Simulation summary

compound; symmetry; experimental value; theory; result
PbS; P63/mmc; -; r2SCAN+rVV10 shifted to the HSE06 gap; "computed onset above band gap 0.69 eV; onset of direct absorption at 10 per μm 2.15 eV; direct absorption at 589 nm 6.9 per μm; efficiency of an ideal solar cell 0.5 μm thick by direct absorption 2.4 %"
FeSe2; Cmce; FeSe2 (Pnnm): formation enthalpy = -108.7 kJ/mol (powder, 298.15 K, assessed thermochemical data); r2SCAN+rVV10; formation energy -0.24 eV per atom